Calculations on ordered GaP0.75Sb0.25 [Amm2, No. 38] (lattice parameters set to In4P3Sb values) with WC yield a computed band gap of 0.00 eV.
Calculations on Pt3Fe3TaSc [P-4m2, No. 115] with AM05 yield a computed band gap of 0.00 eV.
Calculations on ordered GeS0.25Se0.75 [Pm, No. 6] (+1% equibiaxial strain in (001)) with HSE06@PBE yield a computed band gap of 1.54 eV. When GeS0.25Se0.75 (alloy, Pnma) is measured, the band gap is 1.27 eV (nanostructure, diffuse reflectance).
With HSE06@PBE, we obtain for a sheet of GeBiSbTe4 (+2% biaxial strain in its plane) (remark: doubtful: the k-points may have missed a band edge, or a crossing of bands) a computed band gap of 0.51 eV.
Calculations on Cr3S4-type Co3Se4 with HSE06 yield a computed band gap of 0.00 eV.
Calculations on PdSi [Pnma] (on the lattice of PdGe) with r2SCAN yield a computed band gap of 0.00 eV. Experimentally, unstrained PdSi (B31, Pnma) has a band gap of 0 eV (a metal, no gap).
Calculations on BiSb6 [C2/m, No. 12] with LDA yield a computed band gap of 0.00 eV.
Calculations on AgPO3 [R-3c, No. 167] with r2SCAN+rVV10 yield a computed band gap of 0.00 eV.
Calculations on HfPbSr2O6 [P4/mmm, No. 123] (pressure: 8 GPa) with PBEsol yield a computed band gap of 0.97 eV.
With HSEsol, we obtain for hexagonal CdTe a computed band gap of 1.30 eV. When CdTe (P63mc) is measured, the band gap is 1.47 eV (film, UV-Vis absorption).
With PBE, we obtain for CdZnO2 [P3m1] (remark: doubtful: so small a gap may close between the k-points) a computed band gap of 0.07 eV.
With WC, we obtain for Cd2BaSb2 [P-3m1, No. 164] (lattice parameters set to BaCd2As2 values) a computed band gap of 0.23 eV.
With HSE06, we obtain for WSnNa6O8 [P2, No. 3] a computed band gap of 4.16 eV.
Calculations on InHF2 [P4/mmm, No. 123] (-1.6% equibiaxial strain in (001)) with PBEsol yield a computed band gap of 0.98 eV.
Calculations on Li2GeMoO6 [R-3, No. 148] (shear strain of +4.5% between the [11-20] and [1-100] directions) with HSE06@PBE yield a computed band gap of 3.92 eV.
With HSE06@PBE, we obtain for ordered In0.25Al0.75N [P3m1, No. 156] (-3.6% uniaxial deformation along [0001]) a computed band gap of 2.89 eV.